Cu5InP in P4/mmm / PBEsol / theoretical energy band gap 0.0 eV
In4O4I3Br in Cm / HSE06+D3(BJ) / theoretical energy band gap 2.0 eV
Hf2Ru3Sn in P-3m1 / HISS+SOC / theoretical energy band gap 1.4 eV
CuBiW2O8 in P1 / HSE06 / theoretical energy band gap 2.6 eV; vs experiment: band gap = 1.97 eV (powder, band-edge photoluminescence)
scandium niobate in F-43m / r2SCAN+D3(BJ)-ATM / theoretical energy band gap 4.9 eV; vs experiment: ScNbO4 (monoclinic wolframite-type, P2/c): band gap = 4.8 eV (powder, UV-vis diffuse reflectance)
germanium in P21/m / HSE12s / theoretical energy band gap 0.4 eV
Ag2In2SeS3 in C2, under biaxial strain of +1.5% in the (001) plane / HSE06 / theoretical energy band gap 1.4 eV
Zr2Ru3Sn in P-3m1 / HSE06 / theoretical energy band gap 0.8 eV
Ta3Ti5 in P4/mmm / LDA (VWN) / theoretical energy band gap 0.0 eV
Ni3SnN in Pm-3m, under biaxial strain of +3% in the (111) plane / HSE06 / theoretical energy band gap 0.0 eV
Nb5VIn2 in I4/mmm / mBEEF / theoretical energy band gap 0.0 eV
AlGeO3 in P-31m / DD-r2SCANH / theoretical energy band gap 6.4 eV
Al3BN4 in P-43m / RS-DDH / theoretical energy band gap 5.1 eV
Hf5Si in R32 / HSE06 / theoretical energy band gap 0.0 eV
Mo4MgGeC2 in P-6m2 / HSE06 / theoretical energy band gap 0.0 eV
Co2HfSi2 in I4/mmm, under biaxial strain of -2% in the (110) plane / HISS / theoretical energy band gap 0.0 eV